When NaTlGa2Te4 (space group I422) is calculated with DFT-HSE06, the calculated direct band gap is 1.73 eV, the calculated electronic band gap E_g with SOC included is 1.37 eV and the calculated SOC-corrected minimum direct gap is 1.42 eV. When orthorhombic BaAg2SiO4 (space group I222) is calculated with DFT-r2SCAN, the calculated direct band gap is 2.10 eV. When triclinic Sn2Si2O7 (space group P-1) is calculated with DFT-r2SCAN, the calculated direct band gap is 3.32 eV and the calculated electronic band gap E_g with SOC included is 3.26 eV. We ran GW (G0W0 from r²SCAN) on orthorhombic CdZn3Se4 (space group Amm2) and found that its calculated direct band gap is 2.28 eV, its renormalisation factor Z at the valence-band maximum is 0.78, its QP weight at the CBM is 0.81, its calculated electronic band gap E_g with SOC included is 2.18 eV and its calculated SOC-corrected minimum direct gap is 2.18 eV. When CdZn3Se4 (alloy, F-43m) is measured, the band gap is 2.46 eV (film, 15 K, photoluminescence).